Calculated properties

| crystal | symmetry | system | method | remark | result | observed |
|---|---|---|---|---|---|---|
| ZrZn$_2$In | P4/mmm, no. 123 | - | DFT (PBE) | without LO-TO splitting | highest-frequency Γ mode without LO–TO splitting 212 cm-1 | - |
| rutile SnO$_2$ | P4$_2$/mnm, no. 136 | - | rigid-ion Morse (force field) | - | atomic volume 12.0 Å^3/atom | volume 11.92 Å³/atom (diffraction) |
| MoCoSi | P-62m, no. 189 | -1.5% strain applied along the [11-20] axis | DFT (PBE) | - | atomic volume 12.6 Å^3/atom | - |
| Ni$_4$N | P-43m, no. 215 | +2% biaxial strain in (001), no Poisson relaxation | DFT (PBEsol) | - | near-Fermi-level density of states (DOS, window half-width ≈ 0.2 eV) 0.921 states/eV per atom; strain energy per atom 8.637 meV per atom; mean in-plane stress σ$_∥$ (positive = tensile) 7.530 GPa | - |
| InGaAlP$_3$ | P3m1, no. 156 | +2% (10-10) biaxial strain | GFN1-xTB (tight binding) | - | atomic volume 23.7 Å^3/atom | - |
| PbZnSSe | P3m1, no. 156 | using the PbCdSSe cell parameters | PBE+U | - | calculated bandgap energy 1.03 eV | - |
| ordered Si$_{0.5}$Ge$_{0.25}$Sn$_{0.25}$ | P3m1, no. 156 | -2.25% strain applied along the [1-100] axis | DFT (PBEsol) | - | near-Fermi-level density of states (DOS, window half-width ≈ 0.2 eV) 0.134 states/eV per atom; strain energy per atom 2.877 meV per atom; axial stress under uniaxial loading (tensile positive) -1.762 GPa | - |
| IrCo$_3$GeSi$_3$ | R3, no. 146 | - | DFT (PBEsol) | - | a-axis length 6.379 angstrom; lattice parameter c 7.915 angstrom; mass per unit volume 9.394 g/cm^3; average nearest-neighbour interatomic distance 2.344 angstrom; smallest first-neighbour distance of silicon 2.332 angstrom; longest center-to-vertex distance in the Si coordination polyhedron 2.931 angstrom | - |
| HfAlC2 | R-3m | - | DFT (PBE) | - | formation enthalpy -0.13 eV per atom | - |
| Na2HCl | R-3m | -1.6% biaxial strain in the (0001) plane | DFT (PBEsol) | without LO-TO splitting | highest-frequency Γ mode without LO–TO splitting 673 cm-1 | - |
| Mn$_3$Cu$_2$O$_5$ | R-3m, no. 166 | - | DFT-LDA | - | near-Fermi-level density of states (DOS, window half-width ≈ 0.2 eV) 0.453 states/eV per atom; spin polarization around the Fermi energy 77.57 %; maximum local spin moment 4.100 μB | - |
| Sc$_6$InN$_7$ | R-3m, no. 166 | -2% strain applied along the [11-20] axis | MACE-MPA-0 (machine-learned potential) | - | atomic volume 11.6 Å^3/atom | - |
| Ca3Fe2O6 | I4/mmm | on the lattice of Sr3Fe2O6 | DFT-LDA | - | average nearest-neighbour interatomic distance 2.045 angstrom; mean first-shell distance at the Ca site 2.605 angstrom | - |
| SnCuO$_2$ | - | free-standing 2D crystal, +4.5% in-plane uniaxial strain perpendicular to the shortest lattice vector | DFT (PBE) | doubtful | near-Fermi-level density of states (DOS, window half-width ≈ 0.2 eV) 0.345 states/eV per atom | - |
| InScO$_3$ | P6$_3$/mmc, no. 194 | - | DFT (PBEsol) | - | atomic volume 12.7 Å^3/atom | - |
| ordered Sn$_{0.2}$Si$_{0.3}$Ge$_{0.5}$ | I-4m2, no. 119 | -0.8% strain applied along the [110] axis | B3LYP | - | calculated bandgap energy 1.11 eV | - |
| SiC | P-6m2, no. 187 | - | DFT (PBEsol) | - | near-Fermi-level density of states (DOS, window half-width ≈ 0.2 eV) 0.291 states/eV per atom; mean carrier speed at the Fermi energy 10.80 10⁵ m/s | - |
| Cu$_2$In$_2$SnSb | P-4m2, no. 115 | +4.5% biaxial strain in (001), no Poisson relaxation | SevenNet-0 (machine-learned potential) | - | strain energy per atom 29.19 meV per atom; mean in-plane stress σ$_∥$ (positive = tensile) 4.051 GPa | - |
| InTe | F-43m, no. 216 | - | DFT-LDA | - | calculated bandgap energy 0.00 eV | InTe (tetragonal TlSe-type, I4/mcm): band gap 0.4 eV (77 K, scanning tunnelling spectroscopy) |
| In$_2$O$_3$ | P-3m1, no. 164 | using the Gd$_2$O$_3$ cell parameters | DFT (PBEsol) | doubtful | near-Fermi-level density of states (DOS, window half-width ≈ 0.2 eV) 0.028 states/eV per atom | - |
| ordered Ga$_{0.5}$Al$_{0.5}$BN$_2$ | Amm2, no. 38 | +2% strain applied along the [100] axis | SevenNet-l3i5+D3(BJ) (machine-learned potential) | - | atomic volume 8.4 Å^3/atom | - |
| SrNb$_2$O$_6$ | P4/mmm, no. 123 | +2.25% biaxial strain in (001), no Poisson relaxation | DFT (PBEsol) | - | strain energy per atom 18.32 meV per atom; mean in-plane stress σ$_∥$ (positive = tensile) 9.485 GPa | - |
| ThGeS | I4/mmm, no. 139 | - | r2SCAN meta-GGA | - | atomic volume 22.5 Å^3/atom | volume 22.18 Å³/atom (diffraction) |
| PbBi$_2$S$_2$Te$_2$ | R3m, no. 160 | - | rev-vdW-DF2 | - | mass per unit volume 7.584 g/cm^3; average nearest-neighbour interatomic distance 2.941 angstrom; a-axis length 4.288 angstrom; lattice parameter c 38.96 angstrom; mean first-shell distance at the Bi site 3.103 angstrom | PbBi2S2Te2 (aleksite, P-3m1): density 7.59 g/cm³ (calculated from X-ray cell) |
| ordered Sc$_{0.8}$Ga$_{0.2}$N | Immm, no. 71 | - | SevenNet-0 (machine-learned potential) | - | G$_{VRH}$ 113.5 GPa; Young's modulus (Voigt–Reuss–Hill average) 287.7 GPa; Poisson's ratio ν$_H$ in the Hill approximation 0.268; longitudinal sound speed in the polycrystalline material 8.659 km/s; transverse acoustic velocity v$_T$ in polycrystalline form 4.877 km/s; Debye temperature from elastic constants 723.6 K | - |
| zinc-blende GaN | F-43m, no. 216 | - | DFT (PBEsol) | - | average high-frequency dielectric constant 5.936 | electronic permittivity 5.35 (zinc blende, single crystal, 300 K) |
| LaFeTe$_3$ | Pm-3m, no. 221 | - | DFT (PBE) | - | near-Fermi-level density of states (DOS, window half-width ≈ 0.2 eV) 1.415 states/eV per atom; spin polarization around the Fermi energy -62.16 %; maximum local spin moment 2.520 μB | - |
| MoSeTe | - | free-standing 2D crystal, isotropic in-plane strain of +3.6% | DFT (PBE) | - | electron effective mass 0.50 mₑ | - |
| Ga$_2$AlAs$_3$ | P3m1, no. 156 | - | PBEsol+D3(BJ) | - | B$_0$ 74 GPa | - |
| PdNi$_7$Ge$_7$Si | Pm, no. 6 | +0.8% (001) biaxial strain | DFT (PBE) | - | longest center-to-vertex distance in the Ni coordination polyhedron 2.915 angstrom; lattice strain perpendicular to the (001) planes -0.842 % | - |
| Zn5S4Te | I-4m2 | +1.5% biaxial strain in the (001) plane | DFT (PBEsol) | - | lattice strain perpendicular to the (001) planes -1.840 % | - |
| Bi$_2$SbTe$_3$ | P-3m1, no. 164 | -1.6% (0001) biaxial strain | r2SCAN meta-GGA | - | lattice strain perpendicular to the (0001) planes 3.969 % | - |